DFT results

We ran DFT-PBEsol on BaAl2B2O7 in R32 (-1.5% biaxial strain in the (0001) plane) and found that its strain energy E$_s$ is 3.423 meV atom⁻¹ and its mean in-plane stress (negative in compression) is -2.254 GPa. We ran r2SCAN+D4 on SiC in P$\bar{6}$m2, no. 187 and found that its mean density of states in a window of roughly ±0.2 eV centred on E$_F$ is 0.262 states/eV per atom, its mean Fermi speed is 11.36 10⁵ m/s and its energy per atom referenced to the P3m1 structure is 1469 meV atom⁻¹. We ran DFT (r2SCAN) on R8 Si (+1% uniaxial strain along [0001]) and found that its cell volume per atom is 18.4 A^3/atom. When unstrained Si (Fd-3m) is measured, the volume is 20.02 Å³/atom (300 K, diffraction). When ordered Cd$_{0.5}$Zn$_{0.5}$S in P$\bar{4}$m2, no. 115 is calculated with PET-MAD-S 1.6 (machine-learned potential), the cell volume per atom is 22.3 A^3/atom. We ran PBE+U on Cs$_5$Ni$_2$FeO$_6$ in I$\bar{4}$2d, no. 122 and found that its largest on-site spin moment is 4.100 Bohr magnetons. When TiWSi$_4$ in Amm2, no. 38 (-2.4% biaxial strain in the (001) plane) is calculated with DFT-PBE (remark: doubtful), the strain energy E$_s$ is 13.12 meV atom⁻¹. We ran PBE+U on Eu$_2$NiGa$_{12}$ in P4/nbm, no. 125 and found that its largest on-site spin moment is 6.720 Bohr magnetons. We ran GW (G₀W₀@PBE) on LaAlInN3 in P3m1 (on the lattice of YAlInN3) and found that its calculated energy gap is 0.74 eV.